First-principles data

Compound  Symmetry  Method  Result  experimental value
Tl2MnGeTe4  I-42m  r2SCAN+rVV10  volume 31.0 Å³/atom  volume 30.70 Å³/atom (175 K, diffraction)
tetragonal Cs2SnI2Cl2  I4/mmm, No. 139  r2SCAN meta-GGA  volume 43.1 Å³/atom  -
monoclinic bismuth triborate  C2, No. 5  r2SCAN+rVV10  net magnetic moment 0.00 μB/atom  -
Er2Cr4O15  P-3  r2SCAN+U  volume 16.8 Å³/atom  -